First-principles data

We ran DFT (r2SCAN) on TcO(SO4) [C2/c, #15] and found that its volume is 12.6 Å³ per atom.
We ran hybrid DFT (HSE06) on TlTaF6 [R-3, #148] and found that its volume is 18.4 Å³ per atom.
We ran r2SCAN+U+rVV10 on Mn2O3 [Pbcn, #60] and found that its volume is 9.9 Å³ per atom. In the lab, Mn2O3 (Ia-3) shows a volume of 10.48 Å³/atom (diffraction).
When Mg3PoSe2 [Cc] is calculated with r2SCAN+rVV10, the volume is 29.1 Å³ per atom.
We ran DFT (PBE) on Na3Y3I4Br8 [P2/m, #10] and found that its volume is 53.1 Å³ per atom.
We ran r2SCAN+rVV10 on As2O3 [Fdd2, #43] and found that its volume is 16.7 Å³ per atom. Experiment gives As2O3 (P21/c) a volume of 15.41 Å³/atom (diffraction).
We ran r2SCAN+rVV10 on Ba2As [Pnma, #62] and found that its volume is 36.3 Å³ per atom. Measurements on Ba2As (I4/mmm) find a volume of 38.07 Å³/atom (diffraction).
We ran r2SCAN+rVV10 on LiMnF4 [P21/c, #14] and found that its volume is 10.7 Å³ per atom.
We ran DFT (r2SCAN) on KPtAs [P213, #198] and found that its volume is 24.9 Å³ per atom.
When AgF5 [P21/c, #14] is calculated with DFT (PBE), the volume is 17.1 Å³ per atom.
When BaCu2O3 [Cmmm, #65] is calculated with r2SCAN+rVV10, the volume is 14.7 Å³ per atom.
When InSbO4 [P-421m] is calculated with r2SCANh, the volume is 12.1 Å³ per atom.